{"formula": "(010)-oriented monoclinic Pt-Au compound PtAu3 surface", "sg": "No. 12", "case": "4.3 Å slab", "xc": "DFT (PBEsol)", "average nearest-neighbor distance ⟨dNN⟩ [Å]": 2.748, "film thickness t from the outermost nuclear positions [Å]": 2.801, "min. internuclear distance [Å]": 2.540}
{"formula": "trigonal tin germanide SnGe", "sg": "No. 156", "case": "Mn substitutional on Sn, substituted fraction x = 1/18", "xc": "SevenNet-0 (machine-learned potential)", "substitution energy E_sub [eV]": 0.98}
{"formula": "monoclinic yttrium gallium scandium nitride YGa3Sc6N10", "sg": "No. 6", "xc": "HSEsol", "calculated band gap Eg [eV]": 1.86}
{"formula": "rhombohedral Cd2Zn3S3Se2", "sg": "No. 160", "xc": "DFT-LDA", "formation energy from the elements [eV per atom]": -0.69}
{"formula": "tetragonal Pt2Si", "case": "Ga substitutional on Si, substituted fraction x = 1/8", "xc": "DFT (PBEsol)", "remark": "doubtful: the average over energy may be far from the value at the Fermi level itself, and can even change the other way", "density of states within about 0.4 eV of the Fermi energy [states/eV per atom]": 0.332}
{"formula": "RuNiAl2", "sg": "Fm-3m", "case": "Mn substituting for Ni, 1 in 8", "xc": "MS2", "density of states within about 0.4 eV of the Fermi energy [states/eV per atom]": 0.358}
{"formula": "(100)-oriented orthorhombic magnesium zinc oxide MgZnO2 surface", "sg": "No. 65", "case": "15.7 Å slab", "xc": "r2SCAN meta-GGA", "specific surface energy [J m-2]": 3.19}
{"formula": "(110)-oriented beta-CoAl surface", "case": "16.2 Å slab", "xc": "WC", "remark": "doubtful: it includes the strain energy of another functional's geometry", "specific surface energy [J m-2]": 2.37}
{"formula": "tetragonal potassium manganese vanadium oxide K2MnV2O7", "sg": "No. 113", "case": "Ti substitutional on vanadium, substituted fraction x = 1/4", "xc": "HSE06 hybrid DFT", "remark": "doubtful", "calculated largest Eg near the Fermi energy [eV]": 1.552}
{"formula": "alpha-GeSe", "sg": "No. 62", "case": "atomically thin sheet, 1L nanosheet", "xc": "DFT-LDA", "ionisation energy [eV]": 4.69, "experimental value": "GeSe (orthorhombic (GeS-type, Pnma)): ionisation energy = 5.47 eV (photoemission)"}
{"formula": "monoclinic tungsten carbide W6C5", "sg": "No. 12", "xc": "DFT-LDA", "remark": "doubtful: it includes the strain energy of another functional's geometry", "formation energy from the elements [eV per atom]": 0.05}
{"formula": "wolframite InTaO4", "xc": "HSE06@PBE", "calculated largest Eg near the Fermi energy [eV]": 5.511, "calculated energy gap between occupied and unoccupied states [eV]": 5.511}
{"formula": "orthorhombic indium gallium arsenide In3Ga2As5", "sg": "No. 44", "xc": "r2SCAN meta-GGA", "calculated band gap Eg [eV]": 0.31}
{"formula": "orthorhombic Zn5Se3Te2", "sg": "No. 44", "xc": "DFT (PBE)", "electron effective mass m* [m0]": 0.08}
{"formula": "tetragonal indium gallium telluride InGaTe2", "sg": "No. 123", "case": "neutral Ga monovacancy, 32-atom cell, μi = μi(pure element)", "xc": "r2SCAN meta-GGA", "formation energy [eV]": 0.27}
{"formula": "orthorhombic cobalt palladium nickel silicide CoPdNi4Si12", "sg": "No. 65", "xc": "PET-OMat-S (machine-learned potential)", "formation energy from the elements [eV per atom]": -0.35}